Calculated properties

Sc2InAlN4 (space group Pmmm), at 15 GPa by PBEsol (remark: without LO-TO splitting) => top zone-centre optical mode 700 cm^-1
MoSnS4 (space group P2/m) by r2SCAN+rVV10 (remark: without LO-TO splitting) => top zone-centre optical mode 347 cm^-1
Ag2SeS (space group R-3m) by PET-OMat-S (machine-learned potential) (remark: without LO-TO splitting) => top zone-centre optical mode 203 cm^-1
rutile TiO2 (space group P42/mnm) by r²SCAN (remark: without LO-TO splitting) => top zone-centre optical mode 815 cm^-1; vs measured: highest zone-centre phonon 826 cm⁻¹ (rutile, B2g, highest Raman-active mode)
cubic ZrO2 (space group Fm-3m) by revPBE (remark: without LO-TO splitting) => top zone-centre optical mode 547 cm^-1; vs measured: ZrO2 (monoclinic, P21/c): highest zone-centre phonon 753 cm⁻¹ (powder, Raman spectroscopy)
Zn2AsI (space group P3m1) by PET-OMat-S (machine-learned potential) (remark: without LO-TO splitting) => top zone-centre optical mode 170 cm^-1
germanium monoxide (GeO) (space group P4/nmm), at 1.5 GPa by LDA (remark: without LO-TO splitting) => top zone-centre optical mode 530 cm^-1
ZrPI (space group P3m1) by vdW-DF2 (remark: without LO-TO splitting) => top zone-centre optical mode 287 cm^-1
Mg3CdO4 (space group P2/m) by SevenNet-0 (machine-learned potential) (remark: without LO-TO splitting) => top zone-centre optical mode 580 cm^-1
Li2TiWO6 (space group P4/mmm) by SevenNet-0 (machine-learned potential) (remark: without LO-TO splitting) => top zone-centre optical mode 842 cm^-1
Hg2SSe (space group P3m1) by PBEsol (remark: without LO-TO splitting) => top zone-centre optical mode 243 cm^-1
CdZnSeTe (space group R3m) by Stillinger-Weber (force field) (remark: without LO-TO splitting) => top zone-centre optical mode 297 cm^-1
BaTi2HfO6 (space group R32) by MACE-MPA-0 (machine-learned potential) (remark: without LO-TO splitting) => top zone-centre optical mode 598 cm^-1
InGaPAs (space group Pmm2) by SevenNet-l3i5+D3(BJ) (machine-learned potential) (remark: without LO-TO splitting) => top zone-centre optical mode 334 cm^-1
WMoNi3Al7 (space group P312) by EAM (force field) (remark: doubtful: it relaxed to a cell whose proportions differ from the given one's by over 8%; without LO-TO splitting) => top zone-centre optical mode 300 cm^-1
Ca3CSe (space group Pm-3m), on the lattice of Ca3CTe by rSCAN (remark: without LO-TO splitting) => top zone-centre optical mode 341 cm^-1
Al4As3Sb (space group P3m1) by GFN1-xTB (tight binding) (remark: without LO-TO splitting) => top zone-centre optical mode 404 cm^-1
cupric oxide (CuO) (space group P4_2/mmc), +1.5% shear strain between [110] and [001] by PBE (remark: without LO-TO splitting) => top zone-centre optical mode 516 cm^-1; vs measured: unstrained CuO (monoclinic tenorite, C2/c): highest zone-centre phonon 633.5 cm⁻¹ (powder, in situ Raman)
NbSe2, sheet, -1.5% biaxial strain in its plane by PBE (remark: without LO-TO splitting) => top zone-centre optical mode 295 cm^-1
PbCdSe2 (space group R-3m) by revPBE (remark: without LO-TO splitting) => top zone-centre optical mode 143 cm^-1
Li3V2SbO6 (space group C2/m) by MACE-MPA-0 (machine-learned potential) (remark: without LO-TO splitting) => top zone-centre optical mode 483 cm^-1
lanthana (La2O3) (space group P6/mmm), started as P321 by PBEsol (remark: without LO-TO splitting) => top zone-centre optical mode 567 cm^-1; vs measured: La2O3 (P-3m1): highest zone-centre phonon 408 cm⁻¹ (single crystal, Raman spectroscopy)
TiPt2Pd (space group P4mm) by EAM (force field) (remark: without LO-TO splitting) => top zone-centre optical mode 242 cm^-1
Co2PBi (space group P-6m2) by PET-OMat-S (machine-learned potential) (remark: without LO-TO splitting) => top zone-centre optical mode 349 cm^-1